Within GGA-PBEsol, ordered Al0.5In0.5P0.25As0.25Sb0.5 (space group Fmm2) (uniaxial strain ε = +2% along [100]) is found to have a volume of 28 A^3/atom.
Within PET-MAD-S 1.6 (machine-learned potential), In4Al4SbAs7 (space group R3m) is found to have a G_VRH of 30.06 GPa, a Hill Young's modulus EH of 77.32 GPa, a C11 of 103.7 GPa, a C12 of 40.74 GPa, a C13 of 33.33 GPa and a C33 of 120.2 GPa.
MnAlSn (space group I4mm) was studied in HISS, where its elastic-constant Debye temperature TD equals 494.7 K.
Within HSE, As1 Ga1 In5 P5 (space group P3m1) (-1% equibiaxial strain in (11-20)) is found to have a calculated minimum direct band gap of 0.932 eV.
Within HSE, the tungsten indium silicide W2InSi3 (space group P4mm) is found to have a D(E) averaged from about 0.2 eV below to about 0.2 eV above EF of 0.293 states/eV per atom.
the La-Co-Al compound La2Co2Al (space group Immm) was studied in HSE, where its calculated VBM–CBM gap equals 0.0 eV.
SrSb2SnO6 (space group R3) was studied in TASK, where its calculated VBM–CBM gap equals 4.2 eV.
ordered BeSn0.5Si0.5P2 (space group I-4) (+3% equibiaxial strain in (001)) was studied in M06-SX, where its calculated minimum direct band gap equals 1.923 eV.
Zr3ScAg4Ga4 (space group C2/m) was studied in HISS, where its calculated VBM–CBM gap equals 0.0 eV.
eta-Ti3N2 was studied in r²SCAN, where its unit-cell edge length a equals 2.997 Å, its unit-cell edge length c equals 21.50 Å, its theoretical density equals 5.113 g/cc and its nearest-neighbor distance averaged over all atoms equals 2.089 Å.
Within N12, the potassium indium oxide KInO2 (space group P6_3/mmc) (+2% equibiaxial strain in (11-20)) is found to have a lowest zone-center optical phonon frequency (negative if imaginary) of 34.57 cm^-1, a ⟨ε∞⟩ of 3.720 and a n∞ (orientational average) of 1.929.
Ga2 Se2 Sr1 Te2 (space group Cccm) was studied in GGA-PBEsol (remark: doubtful), where its low-frequency dielectric constant equals 13.
TaNbRu (space group Fmm2) was studied in HISS, where its volume equals 16 A^3/atom.
Ge1 O5 Sr3 (space group P-43m) was studied in BLYP, where its volume equals 18 A^3/atom.
Within OFR2, the potassium silver oxide KAgO (space group P4/nmm) is found to have a volume of 17 A^3/atom. Experiment gives KAgO (I-4m2) a volume of 22.34 Å³/atom (diffraction).
Within GGA-PBEsol, the nickel lead oxide NiPbO3 (space group R-3) is found to have a C33 of 12.77 GPa, a C44 of 11.42 GPa, a Voigt-Reuss-Hill Poisson ratio ν_VRH of 0.225, a polycrystalline longitudinal elastic wave velocity vl of 2.913 km/s, a S-wave velocity of the polycrystalline material of 1.735 km/s and an elastic-constant Debye temperature TD of 234.1 K.
Within MACE-MPA-0 (machine-learned potential), Hf4 N2 P1 Sn1 (space group P-6m2) is found to have a G_VRH of 73.96 GPa, a Hill Young's modulus EH of 191.3 GPa, a C11 of 229.5 GPa, a C12 of 102.2 GPa, a C13 of 121.3 GPa and a C33 of 240.8 GPa.
Within GGA-PBEsol, BaCdF4 (space group Cmcm) is found to have a volume of 18 A^3/atom.
Within GGA-PBEsol, ordered Na0.5Li0.5SnI3 (space group R3) is found to have a harmonic mean of the directional hole effective masses of 0.381 m0, a G_VRH of 5.96 GPa, a Hill Young's modulus EH of 16.04 GPa, a C11 of 22.76 GPa and a C12 of 13.12 GPa.
Within BEEF-vdW, Br1 Ca4 Cl1 H6 (space group C2/m) is found to have a S-wave velocity of the polycrystalline material of 3.048 km/s and an elastic-constant Debye temperature TD of 406.7 K.
Within GGA-PBEsol, the lithium copper vanadium selenide LiCu2VSe4 (space group P-42m) is found to have a calculated minimum direct band gap of 0.864 eV.
Ag1 Ca1 La1 Se1 Te2 (space group Cmcm) was studied in GGA-PBEsol (remark: doubtful), where its ⟨ε∞⟩ equals 9.902 and its n∞ (orientational average) equals 3.147.
InLuZn (space group P-62m) was studied in SevenNet-l3i5 (machine-learned potential), where its volume equals 22 A^3/atom.
alpha-rubidium azide was studied in PET-MAD-S 1.6 (machine-learned potential), where its formation energy per atom equals -0.2 eV per atom. Experiment gives RbN3 (I4/mcm) a formation enthalpy of -0.000751 eV/atom.
Co2NiAl (space group P4/mmm) was studied in PBEsol+DMFT, where its largest paramagnetic-state d-shell local moment at long times equals 0.833 Bohr magnetons, its instantaneous d-shell moment (maximum over sites) equals 1.581 Bohr magnetons and its quasiparticle mass enhancement 1/Z equals 2.285.
ordered InP0.75Sb0.25 (space group Amm2) (+0.75% equibiaxial strain in (100)) was studied in LDA, where its calculated VBM–CBM gap equals 0.0 eV.
the palladium silicide PdSi2 (space group Fm-3m) (keeping the NiSi2 lattice) was studied in r²SCAN, where its nearest-neighbor distance averaged over all atoms equals 2.331 Å and its Pd-site bond length averaged over the 8 nearest neighbours equals 2.331 Å.
the scandium hafnium oxide Sc2Hf2O7 (space group C2/m) was studied in r2SCAN+D3(BJ)-ATM, where its low-frequency dielectric constant equals 14.
Within GGA-PBEsol, orthorhombic silver aluminum oxide is found to have a lowest zone-center optical phonon frequency (negative if imaginary) of 46.23 cm^-1.
ordered K0.5Na0.5AgC2N2 (space group P2/m) was studied in DD-PBE0, where its calculated VBM–CBM gap equals 6.0 eV.
MgCd3S2Se2 (space group Fmm2) was studied in r2SCAN+D3(BJ), where its me* equals 0.17 m0.
ordered CdSe0.8Te0.2 (space group C2/m) was studied in LAK, where its calculated VBM–CBM gap equals 0.0 eV. Experimentally, CdSe0.8Te0.2 (alloy, P63mc) has a band gap of 1.56 eV (film, optical absorption).